Simulation summary

- ordered LiCl0.8Br0.2 (No. 139), at 16 GPa: PBE+D3(BJ) (remark: without LO-TO splitting) highest zone-center phonon 502 cm-1 [experimental value: LiCl0.8Br0.2 (alloy, Fm-3m): highest zone-centre phonon = 189 cm⁻¹ (film, 295 K, far-infrared transmission minimum)]
- α-GeSe: DFT-LDA (remark: doubtful: the gap is so narrow that the bands may be inverted) electron effective mass 0.18 m_e
- VF2 (P42/mnm), +1% biaxial strain in the (001) plane, other dimensions held: PBE+U calculated band gap 2.0 eV
- AlLaS3 (No. 119): HSE calculated smallest direct gap 1.048 eV
- 21R-SiC (R3m), -1.6% biaxial strain in the (0001) plane: GGA-PBEsol hole mass (harmonic mean over directions) 0.733 m_e, energy relative to the unstrained cell 10.29 meV/atom, mean in-plane stress, positive in tension -10.18 GPa [experimental value: unstrained SiC (6H, P63mc): hole mass = 1 m_e (single overall value)]
- BaNi2As2 (C2/m), -1.6% biaxial strain in the (001) plane: PET-OMat-S (machine-learned potential) volume 20 Å³/atom
- ordered Si0.75Ge0.25O2 (No. 12): GGA-PBE formation energy -2.3 eV/atom
- AgPd2AuIn2 (P3m1), +0.8% biaxial strain in the (11-20) plane: GGA-PBEsol lattice constant a 4.583 Å, lattice constant c 5.715 Å, density 12.04 g/cm³, mean distance to the nearest neighbour 2.761 Å, shortest distance from Ag to its first shell of neighbours 2.745 Å, longest distance from Ag to its first shell of neighbours 3.402 Å
- ordered HfSn0.5Si0.5O4 (No. 119): r²SCAN lowest optical phonon at the zone centre (negative if imaginary) 45.47 cm⁻¹, mean electronic relative permittivity 4.005, long-wavelength refractive index (mean over directions) 2.001, birefringence (extraordinary less ordinary index) 0.106
- AlGa2In3Se6, 2D sheet, +2.4% biaxial strain in its plane: PW91 calculated smallest direct gap 1.447 eV
- Cu2Pt (No. 164): SevenNet-l3i5 (machine-learned potential) formation energy -0.1 eV/atom
- Na4TiP2O9 (Cmme): GGA-PBEsol longest distance from P to its first shell of neighbours 1.577 Å
- AlInNSb (No. 160), +2% biaxial strain in the (0001) plane: MACE-MPA-0 (machine-learned potential) energy relative to the unstrained cell 4.311 meV/atom, mean in-plane stress, positive in tension 1.567 GPa
- Cr4DyO12Zn3 (No. 204): PBE+U volume 10 Å³/atom
- ordered LiTa0.5Nb0.5O3 (No. 15): GGA-PBEsol electron effective mass 1.67 m_e
- SeSnTe (No. 164): r2SCAN+rVV10 density of states within about 0.2 eV of the Fermi level 0.430 states/eV per atom
- Ta2O5 (Pmm2): DFT-LDA calculated band gap 2.0 eV [experimental value: Ta2O5 (phase not stated): band gap = 3.9 eV]
- STeW (No. 160), R3m order with 55% unlike pairs: PBE+D3(BJ) calculated band gap 0.9 eV
- Al3C5Zr3 (No. 194): GGA-PBE (remark: doubtful: it includes the strain energy of another functional's geometry) formation energy -0.6 eV/atom
- orthorhombic GeN2Zn (No. 33): r²SCAN calculated smallest direct gap 2.296 eV [experimental value: band gap = 3.4 eV (direct)]
- IrO4Sr2 (No. 139), at 4.5 GPa: PET-MAD-S 1.6 (machine-learned potential) volume 13 Å³/atom [experimental value: IrO4Sr2 (I41/acd) at ambient pressure: volume = 13.89 Å³/atom (diffraction)]
- AgCoSbF6 (P42nm): PBE+U largest spin moment on one atom 2.790 μB
- HfSe6VZr, 2D sheet, +0.5% biaxial strain in its plane: GGA-PBEsol magnetic moment 0.2 μB/atom
- YAl2 (Fd-3m), on the lattice of LuAl2: PET-OMAD-S (machine-learned potential) lowest optical phonon at the zone centre (negative if imaginary) 156.0 cm⁻¹
- 3R-CuInO2, +2% biaxial strain in the (0001) plane, other dimensions held: PET-OMat-S+D3(BJ) (machine-learned potential) energy relative to the unstrained cell 8.046 meV/atom, mean in-plane stress, positive in tension 4.413 GPa
- Au3Ge4PdSr2 (No. 21): GGA-PBEsol calculated band gap 0.0 eV
- GaAlAsSb (R3m), +2.4% biaxial strain in the (0001) plane: GGA-PBEsol calculated band gap 0.0 eV
- zinc-blende ZnS (F-43m), +1% biaxial strain in the (111) plane: HSE calculated smallest direct gap 2.807 eV [experimental value: unstrained ZnS (sphalerite, F-43m): band gap = 3.6 eV]
- MnO (No. 166), +2% uniaxial strain along [11-20], other dimensions held: GGA-PBEsol mean distance to the nearest neighbour 2.184 Å, shortest distance from Mn to its first shell of neighbours 2.184 Å, longest distance from Mn to its first shell of neighbours 2.207 Å
- ordered Zn0.25Cd0.75S (No. 8), +1% uniaxial strain along [001]: GGA-PBEsol lattice constant a 14.92 Å, lattice constant b 4.001 Å, lattice constant c 7.060 Å, density 4.741 g/cm³, mean distance to the nearest neighbour 2.423 Å, shortest distance from S to its first shell of neighbours 2.345 Å
- MoNbS4, 2D sheet: GGA-PBEsol electron affinity 5.9 eV
- AlBP2 (No. 12): GGA-PBE volume 15 Å³/atom